{"formula": "orthorhombic NaClO4", "sg": "Cmcm", "xc": "r2SCAN meta-GGA", "atomic volume [Å³ per atom]": 13.2, "experiment": "volume 13.58 Å³/atom (diffraction)"}
{"formula": "silver titanate", "sg": "C2/c", "xc": "r2SCAN+rVV10", "atomic volume [Å³ per atom]": 12.9, "experiment": "volume 13.18 Å³/atom (diffraction)"}
{"formula": "magnesium metaborate", "sg": "C2/c", "xc": "r2SCAN meta-GGA", "atomic volume [Å³ per atom]": 7.8}
{"formula": "fresnoite-type Ba₂VSi₂O₈", "xc": "r2SCAN+U", "atomic volume [Å³ per atom]": 14.6, "experiment": "volume 14.53 Å³/atom (diffraction)"}
{"formula": "Y2Ru", "sg": "P21/m", "case": "no spin", "xc": "r2SCAN meta-GGA", "atomic volume [Å³ per atom]": 24.2}
{"formula": "AgCuAl₂S₄", "sg": "I4̄2m", "xc": "HSE06 hybrid DFT", "atomic volume [Å³ per atom]": 19.9}
{"formula": "Mn₃OF₅", "sg": "C2/m", "xc": "r2SCAN+U", "atomic volume [Å³ per atom]": 12.5}
{"formula": "BaSrNBr", "sg": "R3m", "xc": "r2SCAN meta-GGA", "atomic volume [Å³ per atom]": 26.8}
{"formula": "PuRhB₄", "sg": "Cmmm", "xc": "r2SCAN meta-GGA", "atomic volume [Å³ per atom]": 10.3}
{"formula": "ScVO₃", "sg": "Ibca", "xc": "r2SCAN+U+rVV10", "atomic volume [Å³ per atom]": 11.1}
{"formula": "zinc blende aluminum phosphide", "xc": "HSE06 hybrid DFT", "atomic volume [Å³ per atom]": 20.6}
{"formula": "Tl₇Bi", "sg": "I4/mmm", "xc": "r2SCAN meta-GGA", "atomic volume [Å³ per atom]": 30.6}